## rhombohedral K<sub>2</sub>TlAsBr<sub>6</sub> (R3)
MS-PBEl results
calculated energy band gap: 2.14 eV

## trigonal YHgO<sub>6</sub>I (P312)
hybrid DFT (HSE06) results
calculated energy band gap: 2.97 eV

## orthorhombic Hf<sub>2</sub>SnGeO<sub>8</sub> (C222)
SCAN+rVV10 results
calculated energy band gap: 3.69 eV

## V2NiPd5 (I4/mmm)
PBEsol+SOC results
calculated energy band gap: 0.00 eV

## orthorhombic V<sub>5</sub>Ni (Cmmm), at 3 GPa
N12 results
calculated energy band gap: 0.00 eV

## MgCdSi2P4 (I-4)
DFT (PBEsol) results
calculated energy band gap: 1.33 eV

## trigonal GeBi<sub>4</sub>Te<sub>7</sub> (P-3m1), -3% biaxial strain in the (0001) plane
M06 results
calculated energy band gap: 1.62 eV
observed: unstrained GeBi4Te7 (P-3m1): band gap 0.21 eV (powder, temperature dependence of resistivity in the intrinsic region)

## monoclinic Y<sub>4</sub>GaN<sub>5</sub> (C2/m)
HISS results
calculated energy band gap: 2.12 eV

## P2S (C2/m)
vdW-DF3-opt1 results
calculated energy band gap: 0.39 eV

## orthorhombic Hf<sub>5</sub>TiIn<sub>2</sub> (C222)
r²SCAN+D3(BJ)-ATM results
calculated energy band gap: 0.00 eV

## trigonal Lu<sub>2</sub>H<sub>2</sub>ClI<sub>3</sub> (P3m1)
DD-PBE0 results
calculated energy band gap: 4.51 eV

## Ag2HgGeS4 (I-42m)
hybrid DFT (HSE06) results
calculated energy band gap: 1.26 eV